DFT results

Crystal	Symmetry	System	Functional	Remark	Result	experiment
KYHf$_{2}$Se$_{6}$	Amm2	-	MACE-MPA-0 (machine-learned potential)	-	atomic volume 29 Å³/atom	-
K2PtH6	Fm-3m	-	PBE	-	cell parameter a 8.173 Å; density 3.398 g/cm^3; average distance from each atom to its closest neighbor 1.931 Å; shortest bond length from K to its first coordination sphere 2.916 Å; longest K–neighbour distance in the first coordination sphere 2.916 Å	-
GaAl$_{2}$N$_{3}$	P-3m1	+1.2% (0001) biaxial strain	mBJ	-	calculated smallest valence-to-conduction band gap at the same k-point 3.827 eV	GaAl2N3 (alloy, P63mc): band gap 4.87 eV (film, optical transmittance and reflectance)
InGaAl2P4	Pm	+1.5% uniaxial strain along [010], other dimensions held	GFN1-xTB (tight binding)	-	elastic strain energy 1.868 meV atom⁻¹; uniaxial tensile stress (negative in compression) 1.727 GPa	-
ScTi$_{3}$C$_{4}$	Cmmm	-	MACE-MPA-0 (machine-learned potential)	-	minimum optical phonon frequency ω$_{min}$ at the Γ point (imaginary modes negative) 206.9 cm⁻¹	-
LaTl$_{3}$	Pm-3m	using the LaIn$_{3}$ cell parameters	SCAN	-	D(E) averaged from about 0.2 eV below to about 0.2 eV above E$_{F}$ 0.488 states/eV per atom	-
Ni (nickel)	-	-	PBEsol	-	net magnetic moment μ 0.7 μB/atom	saturation moment per atom 0.62 μB (fcc)
SnSi$_{2}$O$_{6}$	C2	+1.2% (100) biaxial strain	PBEsol	doubtful	orientationally averaged effective hole mass (harmonic average) 3.247 m₀	-
cubic triiron tetraoxide	-	-	PBEsol	-	density 5.445 g/cm^3; average distance from each atom to its closest neighbor 1.905 Å; cell parameter a 8.267 Å; d$_{avg}$ (Fe site to first-shell neighbours) 1.986 Å	density 5.17 g/cm³ (cubic, 298 K), a = 8.391 Å (spinel, synthetic)
Pd$_{2}$Ni$_{2}$GeSi$_{3}$	Pm	-0.5% (001) biaxial strain	MACE-MPA-0 (machine-learned potential)	-	atomic volume 14 Å³/atom	-
Ag3AsO4	P-43n	on the lattice of Ag3PO4	r²SCAN	without LO-TO splitting	highest optical phonon frequency at Γ 809 cm⁻¹	-
Ag$_{2}$Hg	P-6m2	-	PBE	doubtful	mean carrier speed at the Fermi energy 12.12 10⁵ m/s	-
FeNi$_{2}$O$_{4}$	Fd-3m	+1.5% (001) biaxial strain	PBE	doubtful	atomic volume 10 Å³/atom	-
NiAs-type baria	P6$_{3}$/mmc	-0.8% [1-100] uniaxial strain	vdW-DF	-	orientationally averaged effective hole mass (harmonic average) 0.814 m₀; elastic strain energy 0.319 meV atom⁻¹; uniaxial tensile stress (negative in compression) -0.594 GPa	-
ZrSiC$_{2}$	P6$_{3}$mc	-3% (10-10) biaxial strain, out-of-plane dimension fixed	PBEsol	-	average distance from each atom to its closest neighbor 1.912 Å; shortest bond length from Si to its first coordination sphere 1.822 Å; longest Si–neighbour distance in the first coordination sphere 1.984 Å	-
ZnAl	R-3m	-	optB88-vdW	-	D(E) averaged from about 0.2 eV below to about 0.2 eV above E$_{F}$ 0.342 states/eV per atom; mean carrier speed at the Fermi energy 14.02 10⁵ m/s	-
Ru$_{3}$Pt	P-6m2	-1.5% (0001) biaxial strain, out-of-plane dimension fixed	revPBE	-	D(E) averaged from about 0.2 eV below to about 0.2 eV above E$_{F}$ 1.015 states/eV per atom	-
Ba$_{2}$HfPbO$_{6}$	I4/m	-	SevenNet-l3i5 (machine-learned potential)	-	incompressibility 134 GPa	-
NbW	Pm-3m	-	SevenNet-0 (machine-learned potential)	-	polycrystalline shear modulus in the Voigt-Reuss-Hill approximation 39.70 GPa; VRH Young's modulus 113.1 GPa; energy per atom referenced to the Cmmm structure -10.35 meV atom⁻¹	-
VMn$_{2}$Sn	Fm-3m	-	MACE-MPA-0 (machine-learned potential)	-	incompressibility 119 GPa	-
MgCdTe$_{2}$	R3m	using the MgZnTe$_{2}$ cell parameters	r²SCAN	-	minimum optical phonon frequency ω$_{min}$ at the Γ point (imaginary modes negative) 22.35 cm⁻¹	-
fcc elemental cadmium	-	-	PBE	-	atomic volume 23 Å³/atom	Cd (P63/mmc): volume 21.59 Å³/atom (diffraction)
rock-salt carborundum	-	-	LDA	-	D(E) averaged from about 0.2 eV below to about 0.2 eV above E$_{F}$ 0.165 states/eV per atom; mean carrier speed at the Fermi energy 4.996 10⁵ m/s	-
Mo$_{2}$S$_{2}$SeTe	P3m1	-	rev-vdW-DF2	-	atomic volume 20 Å³/atom	-